Simulation summary

MgCdZnTe$_{3}$ in No. 156, +1% biaxial strain in (0001), no Poisson relaxation | HSE06@PBE | calculated minimum vertical band gap: 1.626 eV
rock-salt magnesium sulfide in No. 225, ε$_{biax}$ = +1.5% in the (111) plane | HSE06@PBE | calculated minimum vertical band gap: 4.631 eV
aluminum fluoride (AlF$_{3}$) in No. 221 | GW (G0W0@PBEsol) | calculated minimum vertical band gap: 13.36 eV [experiment: AlF3 (R-3c): band gap = 11.0 eV (approximate value)]
α-V2O5 in Pmmn | PBE0 | calculated minimum vertical band gap: 4.401 eV [experiment: smallest direct gap = 2.3 eV (powder, diffuse reflectance)]
Li8S3O in Pm-3m, +0.75% biaxial strain in the (001) plane | PBE0@PBE | calculated minimum vertical band gap: 4.698 eV
cubic CsO$_{4}$Cl, +0.5% axial strain in the [110] direction | DFT (LDA) | calculated minimum vertical band gap: 5.432 eV
ordered Ga$_{0.25}$Sc$_{0.75}$N in No. 215 | GW (G0W0@PBE) | calculated minimum vertical band gap: 2.916 eV
W$_{2}$MoO$_{9}$ in No. 65, ε$_{biax}$ = +2.4% in the (001) plane | HSE06@PBE | calculated minimum vertical band gap: 2.359 eV
lithium scandate (LiScO$_{2}$) in No. 92 | DFT (LDA) | calculated minimum vertical band gap: 4.330 eV
ordered Hf$_{0.5}$Zr$_{0.5}$S$_{2}$, sheet | DFT (r2SCAN) | calculated minimum vertical band gap: 1.587 eV
Mo$_{2}$SSe$_{2}$Te in No. 8, under 2 GPa | PBE+D3(BJ) | calculated minimum vertical band gap: 0.949 eV
LiCuCl$_{2}$ in No. 166, under 12 GPa | DFT (LDA) | calculated minimum vertical band gap: 2.681 eV